First-principles data

## Th2MnN3 [Immm]
r2SCAN results
density: 10.76 g/cm^3
energy relative to competing phases: -15 meV atom⁻¹
cohesive energy per atom: 6.48 eV/atom
N(E_F): 0.25 per eV per atom
expt.: density 10.796 g/cm³ (U2CrN3 type, X-ray density, X-ray diffraction)

## β′-RuNb
r2SCAN results
net magnetic moment μ: 0.21 Bohr magnetons per atom

## Cu2AgPS4 [Pmn21]
DD-r2SCANH with spin-orbit coupling results
smallest vertical gap relative to the band gap E_g, both from DD-r2SCANH: 0.15 eV

## In5Pt3 [P4/nmm]
r2SCAN results
ΔH_f: -0.58 eV/atom

## Rh2Bi [Fm-3m]
r2SCAN results
density: 11.81 g/cm^3
energy relative to competing phases: 215 meV atom⁻¹
cohesive energy per atom: 4.30 eV/atom
N(E_F): 0.46 per eV per atom

## Sn4RuSr [I4/mcm]
r2SCAN results
ΔH_f: -0.30 eV/atom

## LiSrCaMg2AlN4 [P21/m]
r2SCAN results
density: 3.43 g/cm^3
energy relative to competing phases: 18 meV atom⁻¹
cohesive energy per atom: 4.20 eV/atom

## Ge [I-43m]
r2SCAN+rVV10 results
mean atomic volume: 24.8 Å³/atom
expt.: Ge (Fd-3m): volume 22.64 Å³/atom (298 K, diffraction)